spinel Na2MoO4: calculated and measured properties

Formation energy: calculated: r2SCAN+rVV10 -2.26 eV/atom; SCAN -2.263 eV/atom; BEEF-vdW -2.131 eV/atom; RPA, on the r2SCAN structure -2.15 eV/atom; rev-vdW-DF2 -2.191 eV/atom; vdW-DF3-opt2 -2.215 eV/atom; DFT (LDA) -2.306 eV/atom; DFT (r2SCAN) -2.239 eV/atom; MS2 -2.088 eV/atom; DFT-PBE -2.08 eV/atom; r2SCAN+U+rVV10 -2.141 eV/atom; r2SCAN+U -2.158 eV/atom; revTPSS -2.013 eV/atom; PBE0 -2.078 eV/atom | expt.: -364 kcal/mol, or -2.25 eV/atom (formation enthalpy, 298 K); -1470 kJ/mol, or -2.17 eV/atom (formation enthalpy, solution calorimetry)
Lattice constant a: calculated: revTPSS 9.149 Å; BLYP 9.289 Å; rev-vdW-DF2 9.118 Å; hybrid DFT (HSE06) 9.119 Å; r2SCAN+D4 9.036 Å; vdW-DF-cx 9.146 Å; DFT-PBE 9.217 Å; r2SCAN0 9.023 Å; r2SCAN+rVV10 9.016 Å; DFT-PBEsol 9.09 Å; PBE0 9.115 Å; DFT (r2SCAN) 9.067 Å; r2SCANh 9.049 Å; DFT (LDA) 8.908 Å | expt.: 9.109 Å (298 K, diffraction); 9.108 Å (spinel, 298 K); 9.12 Å (spinel)
Band gap: calculated: HSEsol 6.19 eV; hybrid DFT (HSE06) 5.98 eV; GW (G0W0@r2SCAN) 7.47 eV; AM05 4.28 eV; MS2 4.72 eV; B3LYP 6.30 eV; DD-r2SCANH with spin-orbit coupling 8.01 eV; PBE+U 4.37 eV; r2SCAN0 7.29 eV; PBE0 6.92 eV; DFT-PBE 4.35 eV; DFT (r2SCAN) 4.86 eV; WC 4.43 eV; vdW-DF2 4.10 eV | expt.: 4.57 eV (optical gap, absorption edge from [F(R)hv]^2 plot, UV-Vis diffuse reflectance)
Volume: calculated: AM05 13.76 Å³/atom; optB88-vdW 13.5 Å³/atom; revPBE 14.69 Å³/atom; DFT-PBE 13.99 Å³/atom; DFT-PBEsol 13.41 Å³/atom; SCAN 13.07 Å³/atom; DFT (r2SCAN) 13.31 Å³/atom; PBE0 13.52 Å³/atom; r2SCAN+U+rVV10 13.1 Å³/atom; hybrid DFT (HSE06) 13.54 Å³/atom; BEEF-vdW 14.13 Å³/atom; PET-MAD (a learned potential that was trained on r2SCAN), at its own relaxed structure and not DFT's 13.25 Å³/atom; MS2 13.29 Å³/atom; DFT (LDA) 12.62 Å³/atom | expt.: 13.50 Å³/atom (298 K, diffraction)
Highest zone-center phonon (calculated without LO-TO splitting): calculated: AM05 892.3 cm⁻¹; PET-OMAD-S (machine-learned potential) 883.6 cm⁻¹; DFT-PBE 869.1 cm⁻¹; DFT (r2SCAN) 909.8 cm⁻¹; DFT-PBEsol 891.3 cm⁻¹ | expt.: 888 cm⁻¹ (cubic spinel, powder, 300 K, Raman spectroscopy)
Static dielectric constant: calculated: HSEsol 6.23; PBE0 6.47; revPBE 7.56; revPBE+D3 6.08; r2SCAN+rVV10 5.72; DFT-PBEsol 6.427; r2SCAN+D3 5.72; PBE+U 6.86; DFT (LDA) 5.93; hybrid DFT (HSE06) 6.49; DFT-PBE 6.633; B3LYP 6.58; PBE+D3 6.16; DFT (r2SCAN) 5.934 | expt.: 4.1 (ceramic, microwave, 13.394 GHz)